Formula, Space group, System, Method, Remark, Result, experiment
FeAl, Pm-3m, +2% biaxial strain in the (001) plane, DFT (PBEsol), -, density of states within about 0.2 eV of the Fermi level 1.158 states/eV per atom; mean Fermi velocity 2.881 10⁵ m/s; spin polarisation near the Fermi level -77.73 %; largest spin moment on one atom 0.794 μB, unstrained FeAl (Pm-3m): ordered moment = 0 μB (for Fe)
HfTaNbN3, P2_1/m, -0.8% uniaxial strain along [100], DFT (PBEsol), -, longest distance from Ta to its first shell of neighbours 2.244 Å; mean transverse strain 0.244 %, -
ZrPbSi2O8, Pmmm, -, SevenNet-l3i5 (machine-learned potential), without LO-TO splitting, highest zone-center phonon 830 cm⁻¹, -
chalcopyrite ZnSiAs2, I-42d, -, DFT (PBEsol), -, electron effective mass 0.34 electron masses, -
CoNiCu2, P3m1, -1.6% biaxial strain in the (0001) plane, DFT (PBE), -, magnetic moment 0.45 μB per atom, -
beta-InSe, P6_3/mmc, "+1.6% biaxial strain in the (0001) plane, other dimensions held", PBE+D3(BJ), -, mean distance to the nearest neighbour 2.678 Å; shortest distance from Se to its first shell of neighbours 2.678 Å; longest distance from Se to its first shell of neighbours 2.678 Å, -
TaTe4, P4/mcc, -, MACE-MPA-0 (machine-learned potential), -, elastic constant C44 22.50 GPa, -
Y3ReB7, Cmcm, -0.8% biaxial strain in the (001) plane, PET-OMat-S (machine-learned potential), -, "energy relative to the unstrained cell 1.785 meV/atom; mean in-plane stress, positive in tension -3.027 GPa", -